When a neutral H interstitial defect in Nb6WIr (space group Amm2) (32-atom supercell) is calculated with r2SCAN+SOC, the density of electronic states g(E) within roughly 0.4 eV on either side of the Fermi level is 0.619 states/eV per atom.
When the Hf5NbRh4(110) surface (space group P4/mmm) (9.3 Å thick film) is calculated with r2SCAN, the electron work function is 4.09 eV.
When a neutral As vacancy (site 4 of 4) in Ga2AlAs2Sb (space group Pm) (24-atom cell, from the pure elements) is calculated with PET-OMat-S (machine-learned potential), the formation energy is 3.17 eV.
When a substitutional As impurity at the Se site in AgIn5S4Se4 (space group P-42m) (sublattice concentration 1/8) is calculated with PBEsol (remark: doubtful: the k-mesh, or the interpolation on it, may be too coarse), the M_tot per cell is 0.319 μ_B and the largest local spin magnetic moment μ_spin is 0.086 μ_B.
When the YHf5N6(010) surface (space group C2/m) (4.8 Å thick film) is calculated with vdW-DF-cx, the electron work function is 3.37 eV.
When the MgHgZn2S4(11-20) surface (space group R3m) (5.9 Å thick film) is calculated with r2SCAN, the electron affinity (EA) is 3.63 eV.
We ran LDA on ZrNbSe3Te (space group Pm) and found that its density of electronic states g(E) within roughly 0.4 eV on either side of the Fermi level is 0.530 states/eV per atom.
We ran LDA on the (100) surface of AgCd2AlO4 (space group I-42m) (7.6 Å film) and found that its ionisation energy is 6.79 eV.
When a substitutional Te impurity at the Nb site in tetragonal yttrium orthoniobate (space group I41/a) (x_Te = 10%) is calculated with HSE06, the theoretical largest spacing between adjacent energy levels near the Fermi level is 2.329 eV, the theoretical E_gap (HOMO-LUMO) is 1.563 eV, the M_tot per cell is 1 μ_B and the largest local spin magnetic moment μ_spin is 0.170 μ_B. In experiments on YNbO4 (C2/c), the optical gap is 4.4 eV (at an unstated temperature, from Tauc plots of transmittance, on a single crystal).
When a (11-20) slab of elemental bismuth (Bi) (space group P63/mmc) (10.7 Å thick film) is calculated with PBEsol+D3(BJ) (remark: doubtful: it includes the strain energy of another functional's geometry), the γ_surf is 0.44 J/m2. In experiments on Bi (phase not stated), the mean surface energy is 0.5 J/m² (513 K).
When PdZn8 (space group I4/mmm) is calculated with TM, the density of electronic states g(E) within roughly 0.4 eV on either side of the Fermi level is 0.259 states/eV per atom.
When a substitutional Hf impurity at the W site in tungsten diarsenide (WAs2) (space group C2/m) (sublattice concentration 1/12) is calculated with PET-OMAD-S (machine-learned potential), the substitution energy E_sub is -2.02 eV.
We ran r2SCAN on the HgZn2S3(110) surface (space group P21) (11.4 Å thick film) and found that its γ_surf is 0.36 J/m2.
We ran MEAM (force field) on PdNi4 (space group C2/m) (remark: without LO-TO splitting) and found that its maximum zone-center phonon frequency (no LO-TO splitting) is 269 cm⁻¹.
We ran PET-OMAD-S (machine-learned potential) on a substitutional Ga impurity at the Mg site in BaMgCu2 (space group R-3m) (sublattice concentration 1/8) and found that its substitution energy E_sub is -0.68 eV.
We ran r2SCAN+D4 on Cu2In (space group Cmcm) and found that its theoretical electronic band gap is 0.00 eV.
We ran MS0 on HfNi2Si2 (space group I4/mmm) and found that its density of electronic states g(E) within roughly 0.4 eV on either side of the Fermi level is 0.551 states/eV per atom.
We ran SCAN+rVV10 on a substitutional Hg impurity at the Zn site in Mg3Pt4Zn (space group C2/m) (sublattice concentration 1/4) and found that its density of electronic states g(E) within roughly 0.4 eV on either side of the Fermi level is 0.241 states/eV per atom.
We ran HSE06 on the PtNiAl2(110) surface (space group Fm-3m) (8.4 Å thick film) (remark: doubtful: it includes the strain energy of another functional's geometry) and found that its γ_surf is 1.38 J/m2.
When a neutral H interstitial defect in Sc4Sb3Se (space group Cmmm) (32-atom supercell) is calculated with LDA, the density of electronic states g(E) within roughly 0.4 eV on either side of the Fermi level is 0.323 states/eV per atom.
When the SrMgAgAl2(010) surface (space group Imm2) (9.0 Å thick film) is calculated with BEEF-vdW (remark: doubtful: it includes the strain energy of another functional's geometry), the γ_surf is 0.88 J/m2.
We ran HISS+SOC on lanthanum titanium trioxide (LaTiO3) (space group C2/m) (remark: doubtful) and found that its theoretical electronic band gap is 0.32 eV. Experiment gives LaTiO3 (phase not stated) a band gap of 0.2 eV (antiferromagnetic insulating state, below 125 K).
We ran PBEsol on the BaCu2Al(10-10) surface (space group R-3m) (12.3 Å thick film) and found that its electron work function is 3.26 eV.
When the MgHfN2(10-10) surface (space group R-3m) (5.5 Å thick film) is calculated with LDA, the theoretical electronic band gap is 0.00 eV.